Simulation summary

Experiment gives CsSnCl3 (Pm-3m) a volume of 33.35 Å³/atom (diffraction). r2SCAN meta-GGA gives cubic caesium tin chloride an average volume per atom of 34.7 A^3/atom. Experimentally, Cu (Fm-3m) has a bulk modulus of 138 GPa (293 K, 99.9% purity). PBE+D3(BJ) gives cubic copper [Fm-3m] a bulk modulus K of 165 GPa. DFT (PBEsol) predicts that Ir2GeSi2 [I4/mmm] (+2.25% biaxial strain in the (001) plane, other dimensions held) has a mean distance to the closest neighbouring atom of 2.538 angstrom, a shortest Ge–neighbor distance in the first coordination shell of 3.162 angstrom and a d<sub>max</sub> from Ge to its first coordination shell of 3.174 angstrom. PBE+D3(BJ) gives trigonal ordered In<sub>0.5</sub>Ga<sub>0.5</sub>S [P-3m1] (remark: doubtful) a direction-averaged optical dielectric constant of 6.817 and a long-wavelength refractive index n<sub>∞</sub> averaged over polarisation directions of 2.611. PET-MAD-S 1.6 (machine-learned potential) gives Cd3Pb3Se2Te4 [P3m1] a ΔH<sub>f</sub> of -0.47 eV atom⁻¹. DFT (PBE) predicts that hexagonal AgAl<sub>4</sub> [P-6m2] (+2% biaxial strain in the (11-20) plane) has an electronic density of states near the Fermi level (within about 0.2 eV) of 0.362 states/eV per atom. DFT-LDA predicts that trigonal In<sub>4</sub>GaAlAs<sub>6</sub> [P3m1] (+0.8% biaxial strain in the (0001) plane) has an average volume per atom of 26.0 A^3/atom. PBE+D3(BJ) predicts that trigonal ordered Hf<sub>0.5</sub>Ti<sub>0.5</sub>S<sub>2</sub> [P-3m1] (+1.2% uniaxial strain along [0001]) has a calculated lowest direct bandgap of 0.445 eV.